Computed values

| crystal | space group | system | functional | remark | highest zone-center phonon frequency [cm-1] | experimental value |
|---|---|---|---|---|---|---|
| zinc-blende gallium(III) antimonide | F-43m, cubic | +3.6% shear strain between [001] and [110] | PBEsol | without LO-TO splitting | 223 | unstrained GaSb (zinc blende, F-43m): highest zone-centre phonon 225.6 cm⁻¹ (Raman scattering) |